Calculated properties

[PBEsol] rock-salt titanium(III) nitride (Fm-3m): atomic volume = 9.3 Å3/atom; vs observed: volume 9.51 Å³/atom (diffraction)